Computed values

InAlF4 (Imma) by HSE06 → calculated E_g (direct) 1.91 eV
TiTaO4(010) surface (Cmm2) by PBEsol → surface formation energy 0.6 J/m^2
Pt3TeSe2 (P-3m1) by rev-vdW-DF2 → magnetization M 0.0 μB per atom
β-GaSe (P63/mmc) by r2SCAN → calculated E_P at the smallest direct gap 2.98 eV
silver indium ditelluride (AgInTe2) (R3m) by r2SCAN → heat of formation -0.3 eV/atom; vs lab value: AgInTe2 (I-42d): formation enthalpy -115 kJ/mol (at 298 K, by electromotive force measurements)
TiNb4O5 (P4/m) by r2SCAN+U → density 6.77 g/cc, E_compound − E_competing phases 30 meV atom⁻¹, Fermi-level density of states 0.28 per eV per atom
Sr4TiNb3O12 (P4/mmm) by r2SCAN, for the best-conducting or the mean polarisation → energy ħω_pl of the lowest plasma resonance (highest-conductivity or mean polarisation) 2.02 eV
Cu2MoO4 (I-4), temperature: 900, bands: hse06, doping: 19 by r2SCAN's bands fitted to HSE06's (with spin-orbit coupling) → HSE06+SOC band gap of the bands used (negative for band overlap) 1.99 eV